Simulation summary

In experiments on KNbO3 (P4mm) at ambient pressure, the volume is 12.98 Å³/atom (diffraction). When KNbO3 (Pm-3m) (at 8 GPa) is calculated with PBEsol, the atomic volume is 12 Å³ per atom.
As measured, V3Sn (Pm-3n) has a volume of 15.39 Å³/atom (diffraction). When A15 V3Sn (Pm-3n) is calculated with HSE06, the atomic volume is 15 Å³ per atom.
Measurements on unstrained Bi2Se3 (R-3m) find a volume of 28.38 Å³/atom (diffraction). When α-Bi2Se3 (under uniaxial strain of -1% in the [11-20] direction) is calculated with GFN1-xTB (tight binding), the atomic volume is 26 Å³ per atom.
We ran r²SCAN on ZnNi2AuSc4 (R-3m) and found that its atomic volume is 17 Å³ per atom.
We ran GFN1-xTB (tight binding) on MoPd7 (I4/mmm) and found that its atomic volume is 16 Å³ per atom.
When unstrained Al2Ti (Cmmm) is measured, the volume is 16.09 Å³/atom (diffraction). When Al2Ti (Cmmm) (biaxial ε∥ = +2.25%, (100) plane) is calculated with N12, the atomic volume is 16 Å³ per atom.
When SnPt2U (P63/mmc) is calculated with r²SCAN (remark: doubtful), the atomic volume is 22 Å³ per atom.
As measured, unstrained MgSiO3 (R-3) has a volume of 8.75 Å³/atom (diffraction). When akimotoite (MgSiO3) (R-3) (biaxial ε∥ = -1.5%, (11-20) plane) is calculated with r²SCAN, the atomic volume is 9 Å³ per atom.
We ran r²SCAN on AlIrNbLi (F-43m) and found that its atomic volume is 14 Å³ per atom.
We ran PBEsol on ZrNbSi2Bi2 (P4mm) (under uniaxial strain of +1.2% in the [001] direction) and found that its atomic volume is 20 Å³ per atom.
When Al3Cu5 (P3m1) is calculated with HSE06, the atomic volume is 13 Å³ per atom.
We ran PET-MAD-S 1.6+D3(BJ) (machine-learned potential) on AlGa3P2As2 (Fmm2) (biaxial ε∥ = +1%, (100) plane) and found that its atomic volume is 22 Å³ per atom.
When TlMoO4 (Cmmm) is calculated with MACE-MPA-0 (machine-learned potential), the atomic volume is 13 Å³ per atom.
We ran vdW-DF-cx on Ga2SiSe (Cm) and found that its atomic volume is 24 Å³ per atom.
We ran PBEsol on AgSbO2 (R-3m) and found that its atomic volume is 15 Å³ per atom.
When V2MgO2F8 (C2/m) is calculated with rev-vdW-DF2, the atomic volume is 14 Å³ per atom.
When FeSbSe (P21/c) (biaxial ε∥ = -1.2%, (001) plane) is calculated with PBEsol, the atomic volume is 17 Å³ per atom.
We ran r²SCAN on In3NAsSb (Cm) and found that its atomic volume is 26 Å³ per atom.
When Pt2BiSbAs2 (P21) is calculated with optPBE-vdW, the atomic volume is 22 Å³ per atom.
When PbSe2 (Pnma) is calculated with MACE-MPA-0 (machine-learned potential) (remark: doubtful: it relaxed to a cell whose proportions differ from the given one's by over 8%), the atomic volume is 31 Å³ per atom.
We ran r²SCAN on BeFeSi (I4mm) and found that its atomic volume is 10 Å³ per atom.
We ran GFN1-xTB (tight binding) on Ag4Cl2IBr (Aem2) and found that its atomic volume is 31 Å³ per atom.
In the lab, P (Cmce) at ambient pressure shows a volume of 19.03 Å³/atom (293 K, diffraction). When P (R-3m) (at 6 GPa) is calculated with MACE-MPA-0+D3(BJ) (machine-learned potential), the atomic volume is 18 Å³ per atom.
When AuLa3N3 (P4/mmm) (under uniaxial strain of +2.25% in the [100] direction) is calculated with r²SCAN+SOC, the atomic volume is 19 Å³ per atom.
We ran PBEsol on Zr4Te5S (C2/m) (biaxial ε∥ = +3%, (010) plane) and found that its atomic volume is 26 Å³ per atom.
We ran PET-OMAD-S (machine-learned potential) on ZrSi3CGe3 (P3m1) and found that its atomic volume is 20 Å³ per atom.
When FeBaSeO6 (P312) is calculated with mBEEF, the atomic volume is 14 Å³ per atom.
When Al3P2As (P3m1) (under 2 GPa) is calculated with GFN1-xTB (tight binding), the atomic volume is 21 Å³ per atom.
We ran PBEsol on BiHfCa2O6 (P21/c) and found that its atomic volume is 13 Å³ per atom.
We ran PBEsol on ZrAl2PbO6 (Amm2) and found that its atomic volume is 11 Å³ per atom.
When Al4Co3Ru (P4/mmm) is calculated with optPBE-vdW, the atomic volume is 12 Å³ per atom.
When HfTa2S2Se4 (P3m1) (under 3 GPa) is calculated with rev-vdW-DF2, the atomic volume is 21 Å³ per atom.